{"formula": "ordered Cd0.5Zn0.5Te", "sg": "P-4m2, #115", "xc": "LDA", "remark": "without LO-TO splitting", "top zone-centre optical mode [cm⁻¹]": 181}
{"formula": "Mo3AlC2 (molybdenum aluminum carbide)", "sg": "P6_3/mmc, #194", "xc": "PET-OMAD-S (machine-learned potential)", "remark": "without LO-TO splitting", "top zone-centre optical mode [cm⁻¹]": 696}
{"formula": "hexagonal close-packed magnesium metal", "case": "+3% equibiaxial strain in (10-10)", "xc": "PBE", "remark": "without LO-TO splitting", "top zone-centre optical mode [cm⁻¹]": 228, "lab value": "unstrained Mg (hcp, P63/mmc): highest zone-centre phonon = 241 cm⁻¹ (290 K, Γ3+ mode, from force-constant fit to measured phonon data)"}
{"formula": "TlSe-type thallium monosulfide", "xc": "LDA", "remark": "without LO-TO splitting", "top zone-centre optical mode [cm⁻¹]": 302}
{"formula": "Janus SnSSe", "sg": "P3m1", "case": "+1.5% biaxial strain in the (0001) plane, other dimensions held", "xc": "PBE+D3(BJ)", "remark": "without LO-TO splitting", "top zone-centre optical mode [cm⁻¹]": 297}
{"formula": "naquite (iron monosilicide)", "xc": "PBEsol", "remark": "without LO-TO splitting", "top zone-centre optical mode [cm⁻¹]": 481, "lab value": "highest zone-centre phonon = 466 cm⁻¹ (cubic, single crystal, 20 K, infrared reflectivity with Kramers-Kronig analysis)"}
{"formula": "gallium antimonide", "sg": "P6_3mc, #186", "case": "keeping the InSb lattice", "xc": "r2SCAN", "remark": "without LO-TO splitting", "top zone-centre optical mode [cm⁻¹]": 173, "lab value": "unstrained GaSb (zinc blende, F-43m): highest zone-centre phonon = 225.6 cm⁻¹ (Raman scattering)"}
{"formula": "hcp copper", "case": "+2% equibiaxial strain in (11-20)", "xc": "GFN1-xTB (tight binding)", "remark": "without LO-TO splitting", "top zone-centre optical mode [cm⁻¹]": 129}
{"formula": "cesium iodide", "sg": "Fm-3m, #225", "xc": "PBE+D3(BJ)", "remark": "without LO-TO splitting", "top zone-centre optical mode [cm⁻¹]": 62, "lab value": "CsI (Pm-3m): highest zone-centre phonon = 63.71 cm⁻¹ (measured phonon dispersion)"}
{"formula": "Pb8S2Se3Te3", "sg": "Pmm2, #25", "xc": "GFN1-xTB (tight binding)", "remark": "without LO-TO splitting", "top zone-centre optical mode [cm⁻¹]": 260}
{"formula": "cubic barium titanium oxide", "xc": "PBE", "remark": "without LO-TO splitting", "top zone-centre optical mode [cm⁻¹]": 452, "lab value": "BaTiO3 (P4mm): highest zone-centre phonon = 519 cm⁻¹ (polycrystal, Raman)"}
{"formula": "Na2LiScF6 (sodium lithium scandium fluoride)", "sg": "Fm-3m, #225", "xc": "PET-MAD-S 1.6 (machine-learned potential)", "remark": "without LO-TO splitting", "top zone-centre optical mode [cm⁻¹]": 579}
{"formula": "SrAl2ZrO6 (strontium aluminum zirconium oxide)", "sg": "R32, #155", "xc": "MACE-MPA-0 (machine-learned potential)", "remark": "without LO-TO splitting", "top zone-centre optical mode [cm⁻¹]": 766}
{"formula": "Ta-Mo-Ru-Co compound TaMoRu3Co3", "sg": "Pm, #6", "xc": "SevenNet-l3i5 (machine-learned potential)", "remark": "without LO-TO splitting", "top zone-centre optical mode [cm⁻¹]": 240}
{"formula": "Cr3NiO6", "sg": "R3", "xc": "CHGNet 0.3.0 (machine-learned potential)", "remark": "not the ground state; without LO-TO splitting", "top zone-centre optical mode [cm⁻¹]": 428}
{"formula": "aphthitalite (K3NaS2O8)", "case": "+2.4% equibiaxial strain in (10-10)", "xc": "PBEsol", "remark": "without LO-TO splitting", "top zone-centre optical mode [cm⁻¹]": 1150}
{"formula": "In2YAlN4 (indium yttrium aluminum nitride)", "sg": "Pm, #6", "xc": "PET-OMAD-S (machine-learned potential)", "remark": "without LO-TO splitting", "top zone-centre optical mode [cm⁻¹]": 679}
{"formula": "ordered In0.5Ga0.5P", "sg": "P3m1, #156", "xc": "r2SCAN", "remark": "without LO-TO splitting", "top zone-centre optical mode [cm⁻¹]": 371, "lab value": "In0.5Ga0.5P (alloy, F-43m): highest zone-centre phonon = 372 cm⁻¹ (infrared transmission)"}
{"formula": "In3Na5O4", "sg": "C2/m", "xc": "SevenNet-0 (machine-learned potential)", "remark": "without LO-TO splitting", "top zone-centre optical mode [cm⁻¹]": 385}
{"formula": "BZrN2Cl", "sg": "I-4m2, #119", "xc": "PBEsol", "remark": "without LO-TO splitting", "top zone-centre optical mode [cm⁻¹]": 1638}
{"formula": "TiGe3 (titanium germanide)", "sg": "Pm-3n, #223", "xc": "PET-OMat-S (machine-learned potential)", "remark": "without LO-TO splitting", "top zone-centre optical mode [cm⁻¹]": 246}
{"formula": "La2PtCdGe2 (lanthanum platinum cadmium germanide)", "sg": "P-6m2, #187", "xc": "PET-OMAD-S (machine-learned potential)", "remark": "without LO-TO splitting", "top zone-centre optical mode [cm⁻¹]": 221}
{"formula": "Ag-Al compound Ag2Al3", "sg": "P-3m1, #164", "xc": "PBEsol", "remark": "without LO-TO splitting", "top zone-centre optical mode [cm⁻¹]": 299}
{"formula": "ordered Ta0.5Nb0.5P", "sg": "Pc, #7", "case": "-2% equibiaxial strain in (001)", "xc": "PET-OMat-S+D3(BJ) (machine-learned potential)", "remark": "without LO-TO splitting", "top zone-centre optical mode [cm⁻¹]": 436}